NiCu3 (Cmmm), +1.2% biaxial strain in the (100) plane | PBE | average volume per atom 12 Å³ per atom
NiHgF3 (Pm-3m) | MACE-MPA-0 (machine-learned potential) | aggregate compressional wave velocity VP 4.481 km/s | isotropic aggregate VS 2.192 km/s | θD from elastic constants 307.9 K
VW₂MoS₈ (P-6m2, no. 187) | PBE+D3(BJ) | net spin moment 0.1 μB/atom
HfSi₂C₃ (P3m1, no. 156) | PBE | calculated smallest valence-to-conduction band gap at the same k-point 0.579 eV
AlCNi₃ (Pm-3m, no. 221), on the lattice of MgCNi3 | PBE (remark: without LO-TO splitting) | maximum zone-center phonon frequency (no LO-TO splitting) 586 cm-1
Sn₂GeSi₇ (R3m, no. 160) | r²SCAN | average volume per atom 23 Å³ per atom
La₂TaNbO₈ (C2, no. 5), -0.75% biaxial strain in the (100) plane | r²SCAN | calculated energy gap 4.2 eV
ZrSn2O (Cmmm) | PBEsol | ΔHf -0.7 eV atom⁻¹
Zr₂NbCN₂ (Immm, no. 71) | PET-MAD-S 1.6 (machine-learned potential) | average volume per atom 12 Å³ per atom
BaPbRu₂O₆ (Imm2, no. 44) | r²SCAN | net spin moment 0.4 μB/atom
rock salt ScN, on the lattice of HfN | PET-MAD-S 1.6 (machine-learned potential) | bulk modulus K 170 GPa; vs expt.: ScN (Fm-3m): bulk modulus 221 GPa (powder, synchrotron XRD in a diamond anvil cell to 53.9 GPa)
Ba₂NiVO₆ (P4/mmm, no. 123) | CHGNet 0.3.0 (machine-learned potential) | bulk modulus K 119 GPa
BiSeI (Pnma, no. 62), on the lattice of BiSI | PBE+D3(BJ) | average electron effective mass 0.24 m₀
ZnO (P42/mnm), +3% biaxial strain in the (001) plane | revPBE+D3(BJ) | average volume per atom 13 Å³ per atom; vs expt.: unstrained ZnO (P63mc): volume 11.90 Å³/atom (293 K, diffraction)
W₃MoC₄ (Amm2, no. 38), +2.25% uniaxial strain along [100] | RPBE | average volume per atom 11 Å³ per atom
HfSSe (P3m1, no. 156), +1.5% uniaxial strain along [0001] | PBE0@PBE | calculated energy gap 1.9 eV
InGaP₂ (P3m1, no. 156) | PBEsol | bulk modulus K 73 GPa
HgZn3S4 (P3m1) | PW91 | calculated energy gap 0.8 eV
Bi3SbTe6, sheet | PBEsol | a-axis lattice constant 4.314 Å | unit-cell parameter b 7.493 Å | mean nearest-neighbour distance 3.043 Å | geometric thickness (center to center of the outermost atoms) 7.489 Å
CO₂ (P2₁3, no. 198) | CHGNet 0.3.0 (machine-learned potential) | average volume per atom 13 Å³ per atom; vs expt.: CO2 (Pa-3): volume 14.82 Å³/atom (150 K, diffraction)
α-SrSi₂ | r²SCAN | aggregate compressional wave velocity VP 5.687 km/s | isotropic aggregate VS 3.214 km/s | θD from elastic constants 372.3 K; vs expt.: Debye temperature 380 K (polycrystal, from elastic constants, quoted from Hashimoto et al.)
Mn₆AlSn (P-6m2, no. 187) | PBE (remark: not the ground state) | D(E) averaged from about 0.2 eV below to about 0.2 eV above EF 1.139 states/eV per atom | spin polarisation of the electronic states near the Fermi level -0.97 % | max. atomic spin moment ms 1.921 μ_B
ScTaB2 (Pmn21), -1.5% uniaxial strain along [010] | PBEsol | D(E) averaged from about 0.2 eV below to about 0.2 eV above EF 0.514 states/eV per atom | strain energy per atom 3.011 meV atom⁻¹ | tension-positive uniaxial stress -5.364 GPa
anatase-type ZrO₂ | HSE06 | calculated energy gap 5.6 eV; vs expt.: ZrO2 (phase not stated): band gap 5.8 eV (indirect)
PbMgS₂ (P-6m2, no. 187) | rVV10 | ΔHf -0.8 eV atom⁻¹
TaNbW₂O₈ (Pm, no. 6) | r²SCAN | a-axis lattice constant 4.965 Å | unit-cell parameter b 2.768 Å | cell length c 9.937 Å | ρ 9.357 g/cc | mean nearest-neighbour distance 1.981 Å | lattice angle β of the conventional cell 90.07 °
ScGaO₃ (C2/m, no. 12) | PBEsol | Hill shear modulus 65.14 GPa | VRH Young's modulus 171.2 GPa
BaPbO₃ (Imma, no. 74), -0.5% uniaxial strain along [100] | r²SCAN | average volume per atom 16 Å³ per atom; vs expt.: unstrained BaPbO3 (Imma): volume 15.44 Å³/atom (diffraction)
SnSi₆Ge₇ (R3, no. 146), +1.6% biaxial strain in the (0001) plane, other dimensions held | PBEsol (remark: doubtful) | strain energy per atom 6.541 meV atom⁻¹
BeAl (P-6m2, no. 187) | LAK | D(E) averaged from about 0.2 eV below to about 0.2 eV above EF 0.363 states/eV per atom | mean magnitude of the group velocity on the Fermi surface 12.58 10⁵ m/s
BaCaMn₂O₆ (P-6m2, no. 187), on the lattice of BaSrMn2O6 | PBE (remark: doubtful: the gap is so narrow that the bands may be inverted) | average electron effective mass 0.84 m₀
RhCo3 (Cmmm), +4.5% shear strain between [001] and [010] | PBE | D(E) averaged from about 0.2 eV below to about 0.2 eV above EF 1.312 states/eV per atom | spin polarisation of the electronic states near the Fermi level -50.35 % | max. atomic spin moment ms 1.798 μ_B | strain energy per atom 10.64 meV atom⁻¹ | τ 6.421 GPa